DFT results

1. Al₄P₂AsSb (No. 25), +1.5% uniaxial strain along [001]: PBE0@PBE calculated smallest direct gap 1.972 eV
2. AlAg (No. 227): DFT (LDA) average volume per atom 16.3 Å³/atom; vs lab value: AlAg (R-3m): volume = 17.18 Å³/atom (diffraction)